DFT results

1. CdSnAs2 in R-3m, neutral Cd interstitial, 28-atom cell, from the pure elements: TPSS (remark: doubtful: it includes the strain energy of another functional's geometry) formation energy 1.0 eV
2. CdZnTe2 (11-20) surface in No. 160, 9.0 Å thin film: HSE06@PBE theoretical smallest direct gap 2.195 eV
3. LuNiP (110) surface in No. 216, 8.2 Å thin film: GGA-PBEsol mean distance to the nearest neighbour 2.379 Å, distance between the film's outermost nuclei 6.681 Å, shortest distance between two atoms 2.297 Å
4. SrCd2PAs in No. 99, Ga(Cd) center, 1 in every 12 substituted: GGA-PBE theoretical widest gap near the Fermi level 0.404 eV, theoretical gap between filled and empty levels 0.000 eV
5. TaSi5C6 in No. 156, neutral Si(Ta) center, 48 atoms/cell: GGA-PBE mean outward shift of the defect site's first shell of neighbours -0.158 Å, largest shift of a host atom 0.215 Å
6. YAuZn4 in No. 191: PET-MAD-S 1.6 (machine-learned potential) elastic constant C44 41.41 GPa, Poisson's ratio (Hill average) 0.285
7. Mg2Cd2SeTe3 in No. 47, neutral Cd(Mg) center, supercell size: 32 atoms, reference: pure elements: GGA-PBEsol formation energy 1.3 eV
8. HfZr2Se6 in P-31m, sheet, 1 layer: PBE+D3(BJ) ionization potential 5.5 eV
9. HfTe2 in P-3m1, neutral Te-on-Hf antisite, 27-atom cell, Hf-rich: MACE-MPA-0 (machine-learned potential) (remark: doubtful: it includes the strain energy of another functional's geometry) formation energy 4.4 eV
10. theta-Al2O3, N(O) center (site 2 of 3), 1 in every 18 substituted: PBE+D3 net spin moment of the cell 1 μB, largest spin moment on one atom 0.886 μB
11. zinc-blende GaBi (110) surface in No. 216, 9.0 Å thin film: GGA-PBEsol electron affinity 4.0 eV
12. NaCl-type LaSe, neutral N(i) center, 32 atoms/cell: DFT-LDA largest shift of a host atom 0.338 Å
13. CoCu (11-20) surface in No. 187, 3.7 Å thin film: PW91 work function 4.2 eV
14. trirutile MgTa2O6 (001) surface, 18.4 Å thin film: GGA-PBEsol surface energy 2.3 J/m2
15. TaW in No. 65, neutral Va(W) center, W-rich case, periodic cell with 32 atoms: GGA-PBE formation energy 4.0 eV
16. 2H-WSSe, freestanding sheet, 2L: DFT-LDA theoretical band gap 1.0 eV [measured: WSSe (P3m1): optical gap = 1.89 eV (film, 1 layer, 4 K, reflectance contrast and photoluminescence)]